Calculated properties

compound; symmetry; case; theory; remark; result; expt.
SnWO5; No. 6; -; DFT (PBEsol); doubtful; hole mass (harmonic mean over directions) 2.117 m_e; -
SbTaS4; No. 187; -; DFT-LDA; -; "elastic constant C33 58.89 GPa; elastic constant C44 4.41 GPa"; -
Al6PAs5; Pm; -4.5% biaxial strain in the (001) plane, other dimensions held; DFT (PBEsol); -; "hole mass (harmonic mean over directions) 0.278 m_e; energy relative to the unstrained cell 58.15 meV/atom; mean in-plane stress, positive in tension -10.00 GPa"; -
K5AgS3; No. 189; +1.5% isotropic strain within the (0001) plane; PBE+D4; doubtful; hole mass (harmonic mean over directions) 4.692 m_e; -
Au (gold); No. 139; -; DFT (PBE); -; volume 18.4 Å³ per atom; Au (Fm-3m): volume 16.88 Å³/atom (293 K, diffraction)
ZrSi2 (zirconium disilicide); No. 70; -; DFT (PBEsol); doubtful: it includes the strain energy of another functional's geometry; energy relative to the Cmcm structure 91.99 meV/atom; -
SnPb3SSe2Te; No. 25; -; PET-OMat-S (machine-learned potential); -; formation energy -0.47 eV per atom; -
CdZn3SSe3; No. 160; under uniaxial strain of -1% in the [1-100] direction; revTPSS; -; hole mass (harmonic mean over directions) 0.292 m_e; -
BaPbHf2O6; No. 123; -1% isotropic strain within the (001) plane; PBE0@PBE; -; computed smallest direct gap 5.647 eV; -
In2Ga5P7; R3m; +1.5% biaxial strain in the (0001) plane, other dimensions held; DFT (PBE); -; "mean distance to the nearest neighbour 2.420 Å; shortest distance from Ga to its first shell of neighbours 2.386 Å; longest distance from Ga to its first shell of neighbours 2.453 Å"; -
Sr6GaP5; P63/mcm; -; PET-OMAD-S (machine-learned potential); -; bulk modulus 36 GPa; -
L10 AuAg; No. 123; under uniaxial strain of +3% in the [100] direction; DFT (PBE); doubtful; "lattice constant c 4.094 Å; mean distance to the nearest neighbour 2.922 Å; shortest distance from Au to its first shell of neighbours 2.922 Å; longest distance from Au to its first shell of neighbours 2.997 Å"; -